Computed values

[MACE-MPA-0 (machine-learned potential)] trigonal LaAu₂CdGa₂ [P-3m1], +1.5% uniaxial strain along [0001]: volume per atom = 21.7 Å³/atom
[PET-OMAD-S (machine-learned potential)] LiIn2Se3I [Cm]: volume per atom = 29.3 Å³/atom
[DFT-PBEsol] monoclinic SnHg₅S₃TeSe₂ [Cm]: volume per atom = 23.9 Å³/atom
[DFT-HSE06] ZrPt6Al [P4/mmm]: volume per atom = 15.4 Å³/atom
[DFT-PBEsol] orthorhombic Fe₂Mn₃Pt₂Ni [Pmm2], -1.5% biaxial strain in the (001) plane: volume per atom = 12.2 Å³/atom
[PET-MAD-S 1.6+D3(BJ) (machine-learned potential)] monoclinic C₂H₁₂N₁₂O₄ [C2/c], at 2 GPa: volume per atom = 8.4 Å³/atom; vs experiment: C2H12N12O4 (C2/c) at ambient pressure: volume 9.21 Å³/atom (173 K, diffraction)
[HSE06+D3] monoclinic ZrSe₃ [P2₁/m]: volume per atom = 24.2 Å³/atom; vs experiment: volume 23.89 Å³/atom (diffraction)
[DFT-r2SCAN] GaAlNAs [P3m1]: volume per atom = 16.6 Å³/atom
[DFT-r2SCAN] monoclinic NaLiMgZrSe₄ [P2/m], -1.5% uniaxial strain along [100]: volume per atom = 21.7 Å³/atom
[DFT-r2SCAN] trigonal Ca₂ZnO₃ [P-3m1]: volume per atom = 12.3 Å³/atom
[PET-OMAD-S (machine-learned potential)] tetragonal Zr₂RuPt₃Si₄ [P-4m2], at 15 GPa: volume per atom = 14.7 Å³/atom
[DFT-PBEsol] KRb3I4 [Cmmm]: volume per atom = 47.2 Å³/atom